Na3Bi in Fm-3m, #225, (110) face, 8.1 Å film / HSE06 hybrid DFT / calculated band gap 0.00 eV; vs lab value: Na3Bi (monolayer (single triple layer), (001) oriented, P63/mmc): band gap = 0.44 eV (monolayer, film, 5 K, scanning tunnelling spectroscopy)
HfMoN2 in P-6m2, #187, (11-20) face, 3.6 Å film / r2SCAN meta-GGA / surface energy 1.59 J/m2
HfGe2, (001)-oriented film, about 9 Å thick, with Zr for the outermost Hf / DFT-LDA / calculated band gap 0.00 eV
beta-RuP4 in P-1, (001) surface, 11.6 Å film / DFT-LDA / surface energy 1.87 J/m2
Heusler TiAlRu2 in Fm-3m, Nb substituting for Al, 25% Nb / r2SCAN meta-GGA (remark: doubtful) / density of states within about 0.4 eV of the Fermi level 0.388 states/eV per atom
fcc Au, (111) face, 14.1 Å film / WC+SOC / calculated band gap 0.00 eV; vs lab value: bulk Au (Fm-3m): band gap = 0 eV (a metal, no gap)
ordered GaTe0.5Se0.5 in R3m, #160, ultrathin sheet, 2 layers / PBE+D3(BJ) / mean distance to the nearest neighbour 2.518 Å / height between the outermost atoms 13.01 Å / mean spacing of the layers 8.097 Å
Ti2HfCN2 in C2, #5 / r2SCAN meta-GGA / density of states within about 0.4 eV of the Fermi level 0.345 states/eV per atom
HfC, (001)-oriented film, about 9 Å thick, with Zr for the outermost Hf / RPBE / calculated band gap 0.00 eV
Na3AlGeSe in Ima2, #46, (010) face, 13.8 Å film / PBE+D3(BJ) / ionization energy 2.68 eV
CdAlGaS4 in P2, #3 / HSE06@PBE / calculated widest gap near the Fermi level 3.381 eV / calculated gap between filled and empty levels 3.381 eV
ordered Mg0.75Cd0.25S in R3m, #160, Cu at the Cd position, under -1.5% of biaxial strain in the (111) plane, 1 in 4 / PET-OMat-S+D3(BJ) (machine-learned potential) / substitution energy 1.52 eV